Calculated properties

DFT (PBEsol) run on Ba2AgCu3As4 [P-4m2], neutral As-on-Cu antisite (5-fold site), 30-atom cell, from the pure elements finished: formation energy = 0.86 eV
r2SCAN+SOC run on tetragonal intermetallic Ca2PtZn3Ga4 [P-4m2], neutral gallium-on-calcium antisite, 30-atom supercell finished: density of states within about 0.4 eV of the Fermi level = 0.395 states/eV per atom
HSE12 run on tetragonal intermetallic Pd2NiAu [P4/mmm], (110) face, 5.9 Å thick film finished: largest spin moment on one atom = 1.671 μB
HSE06 hybrid DFT run on tetragonal niobium nickel silicide NbNi2Si2 [I4/mmm], (100) face, 7.2 Å thick film finished: work function = 4.90 eV
DFT-LDA run on monoclinic Hf2Zr2C2SO [P2/m] (remark: doubtful: it includes the strain energy of another functional's geometry) finished: energy of mixing from Zr4C2SO and Hf4C2SO in the R-3m structure = 2.880 meV/atom
HSEsol run on trigonal Al (aluminium) [P31m], neutral aluminum vacancy (site 1 of 4), 54 atoms per supercell, pure elements as reference (remark: doubtful: it includes the strain energy of another functional's geometry) finished: formation energy = 0.59 eV
rev-vdW-DF2 run on CrB-type zirconium monosilicide, hafnium at the zirconium position, 1 in every 12 substituted finished: density of states within about 0.4 eV of the Fermi level = 0.345 states/eV per atom
r2SCAN+rVV10 run on thortveitite-type lutetium disilicate, manganese at the lutetium position, 1 in every 6 substituted (remark: doubtful) finished: computed widest gap near the Fermi level = 1.746 eV; vs measured: undoped Lu2Si2O7 (C2/m): optical gap 7.15 eV (10 K, exciton peak in synchrotron VUV luminescence excitation)
HISS run on Ba2In2O5 [C2/m], (001) surface, 17.8 Å film finished: electron affinity = 3.03 eV
DFT (PBEsol) run on cubic In2Ge2O7 (indium digermanate) [Fd-3m], calcium at the indium position, 1 in every 8 substituted finished: net spin moment of the cell = 0.999 μB, largest spin moment on one atom = 0.067 μB
PET-MAD-S 1.6 (machine-learned potential) run on B19 TiPt, (110) face, 4.7 Å thick film finished: surface energy = 1.40 J/m²
r2SCAN meta-GGA run on Sc2MoGa5 [I4mm], neutral Sc vacancy, 32-atom cell, from the pure elements (remark: doubtful) finished: formation energy = 1.87 eV
BEEF-vdW run on CoO [P63mc], (10-10) surface, 14.9 Å film (remark: not the ground state; doubtful) finished: work function = 5.92 eV; vs measured: CoO (Fm-3m): work function 4.6 eV (photoemission spectroscopy)
DFT (PBEsol) run on monoclinic barium strontium calcium telluride Ba2SrCaTe4 [P2/m], bismuth at the tellurium position (next to 3 Ba, 2 Ca and 1 Sr), 1 in every 16 substituted (remark: doubtful: the moment doesn't fit the electron count, so bands are partly filled on this k-mesh) finished: computed widest gap near the Fermi level = 0.899 eV, computed gap between filled and empty levels = 0.000 eV
r2SCAN meta-GGA run on monoclinic zirconium titanium carbide Zr2TiC2 [C2/m], (010) face, 7.0 Å thick film finished: surface energy = 1.72 J/m²
MS0 run on trigonal intermetallic NiCuAl4 [P-3m1] (remark: doubtful: it includes the strain energy of another functional's geometry) finished: formation energy = -0.22 eV per atom